First-principles data

crystal  space group  case  theory  remark  result  expt.
cubic CsRbCdNiF₆  F-43m  spins alternating (001) planes  MS0  -  largest spin moment on one atom 1.776 μB  -
orthorhombic ordered Mg₀.₂Hg₀.₄Zn₀.₄Te  C222₁  -  PET-OMat-S (machine-learned potential)  -  shear modulus (Hill average) 16.23 GPa; Young's modulus (Hill average) 42.41 GPa; highest zone-centre vibration of the computed cell 242.5 cm⁻¹; energy relative to the I-4m2 order -0.754 meV/atom; Poisson's ratio (Hill average) 0.307; longitudinal speed of sound in a polycrystal 3.131 km/s  -
orthorhombic NdNi₄Cu  Cmmm  -  DFT-PBEsol  -  largest spin moment on one atom 2.918 μB  -
hexagonal Mo₃AlC₂  P6₃/mmc  -  AM05  doubtful: it includes the strain energy of another functional's geometry  formation energy -0.09 eV/atom  -
hexagonal vanadium(II) selenide  P6₃/mmc  +2.4% uniaxial strain along [1-100]  DFT-r2SCAN  not the ground state  volume 19.5 Å³/atom  unstrained VSe (P63/mmc): volume 16.59 Å³/atom (diffraction)
tetragonal ordered HgS₀.₂₅Se₀.₂₅Te₀.₅  I-4  +1.6% biaxial strain in the (100) plane  Stillinger-Weber (force field)  -  volume 30.3 Å³/atom  -
orthorhombic SrAgO₂  Cmmm  -  MACE-MPA-0 (machine-learned potential)  -  lowest optical phonon at the zone centre (negative if imaginary) 49.98 cm⁻¹  -
hexagonal TaW₃Se₈  P-6m2  -  r²SCAN+D3(BJ)  -  density of states within about 0.4 eV of the Fermi level 0.200 states/eV per atom  -
tetragonal Ag₃TlGa₂Te₆  I-4  -  DFT-r2SCAN  -  volume 32.2 Å³/atom  -
hexagonal YRh₃B₂  P6/mmm  -  DFT (LDA)  -  density of states within about 0.2 eV of the Fermi level 0.401 states/eV per atom  -
monoclinic Y₂Cr₂Si₃  C2/m  -  DFT-PBEsol  -  lowest optical phonon at the zone centre (negative if imaginary) 102.2 cm⁻¹  -
rhombohedral Sn₄CdSe₂Te₃  R3m  -  evGW0@r²SCAN  -  calculated smallest direct gap 0.325 eV  -
monoclinic Pd₅NiGe₄  Pm  -  BEEF-vdW  doubtful: it includes the strain energy of another functional's geometry  formation energy -0.32 eV/atom  -
trigonal Rb₂CuNiCl₆  P-3m1  -  DFT-PBEsol  doubtful  formation energy -1.19 eV/atom  -
NaInBiH  P63mc  -  DFT-PBEsol  -  volume 25.4 Å³/atom  -
monoclinic Ba₄NiP  P2/m  -  DFT-PBEsol  -  volume 44.2 Å³/atom  -
monoclinic Cu₂ZnIn₂Se₅  Cm  on the lattice of Cu2CdIn2Se5  DFT-r2SCAN  -  bulk modulus 49 GPa  -
orthorhombic Mo₃Pt₃Co₂  Pmm2  +3% shear strain between [001] and [100]  PBEsol+DMFT  -  largest lasting moment of a d shell in the paramagnet 0.752 μB; largest instantaneous moment of a d shell 1.778 μB; mass enhancement of the quasiparticles 1.724  -
tetragonal UPt₂In  I4/mmm  -  rev-vdW-DF2  -  density of states within about 0.4 eV of the Fermi level 1.537 states/eV per atom; largest spin moment on one atom 1.531 μB  -
hexagonal TiMoMgC  P6₃mc  -  DFT-PBEsol  -  lowest optical phonon at the zone centre (negative if imaginary) 57.16 cm⁻¹  -
TlMnBr3  Pm-3m  -  DFT-r2SCAN  -  mean electron effective mass 0.76 m_e  -
Hf4C2AsSe  P-6m2  -0.75% biaxial strain in the (0001) plane  SevenNet-0 (machine-learned potential)  -  volume 15.8 Å³/atom  -
polar orthorhombic zirconium(IV) oxide  -  -  r²SCANh  -  calculated smallest direct gap 5.467 eV  ZrO2 (monoclinic, P21/c): smallest direct gap 5.3 eV (electron energy loss spectroscopy)
hexagonal arsenic(II) sulfide  P6₃mc  -  PET-OMat-S (machine-learned potential)  doubtful: it includes the strain energy of another functional's geometry  formation energy 0.37 eV/atom  AsS (β, realgar): formation enthalpy -31 kJ/mol (298.15 K)
orthorhombic Sr₂Co₃Ag₄  Fmmm  -  PBEsol+DMFT  not the ground state  largest lasting moment of a d shell in the paramagnet 1.289 μB; largest instantaneous moment of a d shell 1.698 μB; mass enhancement of the quasiparticles 4.286  -
monoclinic FeAuSb₄  P2/m  -3% biaxial strain in the (001) plane  DFT-r2SCAN  -  longest distance from Fe to its first shell of neighbours 2.507 Å; strain normal to the (001) plane 1.500 %  -
scheelite-type calcium molybdenum oxide  -  at 8 GPa  DFT-HSE06  -  volume 12.1 Å³/atom  CaMoO4 (I41/a) at ambient pressure: volume 12.99 Å³/atom (298 K, diffraction)
tetragonal Fe₂NiB₂  P4/mbm  -  DFT-HSE06  doubtful: it includes the strain energy of another functional's geometry  formation energy -0.13 eV/atom  -
TiCo6Al5  Cmmm  -  rVV10  -  density of states within about 0.4 eV of the Fermi level 0.615 states/eV per atom  -
orthorhombic In₄N₂PAs  Pmm2  at 4.5 GPa  DFT-r2SCAN  -  longest distance from N to its first shell of neighbours 2.214 Å; change in volume -4.439 %  -
hexagonal Zr₃N  P6₃22  -  DFT-r2SCAN  -  formation energy -1.07 eV/atom  -
orthorhombic TaMo₇  Immm  -  N12  -  calculated band gap 0.00 eV  -